Calculations on monoclinic Pd2CoCuO4 (palladium cobalt copper oxide) [P2/m] with SOGGA11 yield a density of states within about 0.4 eV of the Fermi level of 0.618 states/eV per atom, a spin polarisation near the Fermi level of -15.20 % and a largest spin moment on one atom of 0.539 μB.
Calculations on a neutral Ti interstitial in Ti7MoC4 [R3m] (24-atom cell) with PBEsol yield a density of states within about 0.4 eV of the Fermi level of 0.619 states/eV per atom.
With optB88-vdW, we obtain for cubic Ti-Mn-Fe compound TiMnFe4 [F-43m] a density of states within about 0.4 eV of the Fermi level of 1.054 states/eV per atom, a spin polarisation near the Fermi level of 7.58 % and a largest spin moment on one atom of 3.177 μB.
Calculations on sulfur-site antimony (SbS) (site 3 of 4) in rhombohedral MgZn4S4Te [R3m] (sublattice concentration 1/16) with HSE06 yield a computed gap between filled and empty levels of 0.000 eV.
With PBEsol, we obtain for the (100) surface plane of tetragonal Co-Ni compound CoNi4 [I4/m] (8.2-Å-thick slab) a work function of 4.71 eV.
When Hg3ZrSe2Br6 (P21/c) is measured, the volume is 29.88 Å³/atom (diffraction). Calculations on monoclinic Hg3ZrSe2Br6 [P21/c] with MACE-MPA-0 (machine-learned potential) yield a volume of 33.1 Å³/atom.
Calculations on a neutral aluminum vacancy (VAl) in hexagonal Sc-Au-Al compound ScAuAl [P-62c] (36-atom supercell, elemental reference states) with MACE-MPA-0 (machine-learned potential) (remark: doubtful) yield a formation energy of 1.80 eV.
Calculations on trigonal Pb2SnSTe2 [P3m1] with PET-OMat-S (machine-learned potential) yield an elastic constant C11 of 47.25 GPa, an elastic constant C12 of 32.99 GPa, an elastic constant C13 of 21.90 GPa, an elastic constant C33 of 35.76 GPa and an elastic constant C44 of -9.01 GPa.
Calculations on triclinic BaPdS6 (barium palladium sulfide) [P-1] with HSE06 yield a computed band gap of 1.88 eV.
Calculations on hexagonal V4ZnC2S [P-6m2] with PBEsol yield a lowest optical phonon at the zone centre (negative if imaginary) of 105.0 cm⁻¹.
Calculations on a 2D sheet of monoclinic HfMoSn3Se10 (hafnium molybdenum tin selenide) [Cm] (thickness of 2 layers) with vdW-DF-cx yield a work function of 5.59 eV.
With LDA, we obtain for orthorhombic Cs3RbBr4 (cesium rubidium bromide) [Cmmm] a computed widest gap near the Fermi level of 3.981 eV and a computed gap between filled and empty levels of 3.981 eV.